[GGA-PBEsol] Ni₁₁Si₅ (Pm3̄m, No. 221) (remark: without LO-TO splitting): highest-frequency Γ mode without LO–TO splitting = 394 cm⁻¹
[MACE-MPA-0 (machine-learned potential)] Ru2Ni4CoCu (C222): formation energy = 0.14 eV/atom
[HSE] Al₂Ir₂FeMnNb₂ (P4̄m2, No. 115), (001)-plane biaxial strain: +1.5%: net magnetic moment μ = 0.13 μB/atom
[SCAN+rVV10] AlPdLa (P6̄m2, No. 187): volume per atom = 23.1 Å3/atom
[HSE] Pd2Si (P-62m), -3% biaxial strain in the (11-20) plane: density of states within about 0.2 eV of the Fermi energy = 0.159 states/eV per atom, E_strain = 13.46 meV per atom, mean biaxial stress (tension positive) = -5.220 GPa
[r2SCAN+D3(BJ)] C₁₀H₈ (P2₁/c, No. 14) (remark: without LO-TO splitting): highest-frequency Γ mode without LO–TO splitting = 3190 cm⁻¹
[r²SCAN] La6Sn3O2 (I4/mmm): density of states within about 0.4 eV of the Fermi energy = 0.498 states/eV per atom
[GGA-PBEsol] Al₂YLaO₆ (Imm2, No. 44): volume per atom = 10.5 Å3/atom
[LDA] CsNa2P (Fm-3m): calculated min. direct gap = 1.042 eV
[mBEEF] Hg₂CdTe₃ (P3̄m1, No. 164): volume per atom = 27.6 Å3/atom
[GGA-PBEsol] PbScIO₆ (P312, No. 149) (remark: without LO-TO splitting): highest-frequency Γ mode without LO–TO splitting = 658 cm⁻¹
[rev-vdW-DF2] ScSe₅ (Cmcm, No. 63): density of states within about 0.4 eV of the Fermi energy = 0.401 states/eV per atom
[rev-vdW-DF2] InS (P3̄m1, No. 164): Hill-averaged shear modulus GH = 16.81 GPa, Young's modulus E in the Hill approximation = 42.18 GPa, C11 = 77.55 GPa, C12 = 22.68 GPa, C13 = 14.13 GPa
[GGA-PBEsol] Co₄TiGe₃ (I4/mmm, No. 139), (001)-plane biaxial strain: +1.2%: net magnetic moment μ = 0.34 μB/atom
[r2SCAN+SOC] CuAl2-type Sn₂Fe, shear strain of +4.5% between the [100] and [001] directions: density of states within about 0.2 eV of the Fermi energy = 0.453 states/eV per atom, largest local spin magnetic moment μ_spin = 2.170 μ_B, largest single-atom μ_orb (magnitude) = 0.072 μ_B; vs measured: unstrained Sn2Fe (I4/mcm): ordered moment = 1.7 μB (for Fe, 5 K, magnetic structure in MAGNDATA)
[r²SCAN] LaLu2TaO7 (Cmcm) (remark: doubtful): conduction-band effective mass = 1.14 m0
[r²SCAN] TiNb2Ge2 (P4/mbm): density of states within about 0.2 eV of the Fermi energy = 0.310 states/eV per atom
[SevenNet-l3i5 (machine-learned potential)] CuLaBaS₂Se (Cmcm, No. 63), (100)-plane biaxial strain: +3%: E_strain = 11.38 meV per atom, mean biaxial stress (tension positive) = 2.155 GPa
[OFR2] W₇Nb (P4/mmm, No. 123): volume per atom = 15.9 Å3/atom
[r²SCAN] Li14Mn2O9 (P-3), +1% biaxial strain in the (0001) plane: net magnetic moment μ = 0.40 μB/atom
[GGA-PBEsol] BiInCu₂ (P4mm, No. 99), in the Ni₂InBi lattice: average nearest-neighbor distance = 2.550 Å, average distance from the Cu site to its 10 nearest neighbors = 2.821 Å
[GGA-PBEsol] MgAg2TeSe4 (Imma), +1% biaxial strain in the (010) plane (remark: doubtful: the k-mesh, or the interpolation on it, may be too coarse): density of states within about 0.4 eV of the Fermi energy = 0.341 states/eV per atom
[PET-OMAD-S (machine-learned potential)] SnIn₃Cu₂ (Cmmm, No. 65): volume per atom = 20.6 Å3/atom
[GGA-PBEsol] AlScGa₄Y₂N₈ (Amm2, No. 38), uniaxial strain ∥ [001]: -3%: strong optical absorption onset E_onset at 10 μm⁻¹ = 3.151 eV, power reflection coefficient at 589 nm = 24.22 %, optical constant n at 589 nm = 2.935, k at 589 nm = 0.087, optical constant n at 193 nm = 2.058, k at 193 nm = 1.955
[GGA-PBEsol] Zn₂Cu₂F₇ (C2/m, No. 12), in the Ag₂Zn₂F₇ lattice: calculated Eg = 0.00 eV
[GGA-PBEsol] Ir₄ScMg (F4̄3m, No. 216), uniaxial strain ∥ [111]: -0.5%: calculated Eg = 0.00 eV
[LDA] CBrN (P4/nmm, No. 129), at a pressure of 1.5 GPa (remark: without LO-TO splitting): highest-frequency Γ mode without LO–TO splitting = 2210 cm⁻¹; vs measured: CBrN (Pmmn) at ambient pressure: highest zone-centre phonon = 2190 cm⁻¹ (polycrystal, 78 K, Raman)
[MACE-MPA-0 (machine-learned potential)] YCa₂Te₃ (P3̄m1, No. 164) (remark: without LO-TO splitting): highest-frequency Γ mode without LO–TO splitting = 173 cm⁻¹
[LDA+SOC] Tl₆Pd (P4/mmm, No. 123): density of states within about 0.2 eV of the Fermi energy = 0.485 states/eV per atom
[GGA-PBEsol] Sr₂BO₃Br (P321, No. 150) (remark: without LO-TO splitting): highest-frequency Γ mode without LO–TO splitting = 1227 cm⁻¹
[HSE] Al₂In₂BP₅ (Cm, No. 8), (010)-plane biaxial strain: -2.4%: longest B–neighbour distance in the first coordination sphere = 2.198 Å, ε⊥ (normal to the (010) plane) = 1.758 %
[PET-MAD-S 1.6 (machine-learned potential)] PdSr₃La (I4mm, No. 107): C44 = 10.33 GPa, Poisson's ratio from the Hill-averaged bulk and shear moduli = 0.265, longitudinal wave velocity of the polycrystalline aggregate = 2.889 km/s, transverse acoustic velocity vT in polycrystalline form = 1.633 km/s, θD^el = 153.9 K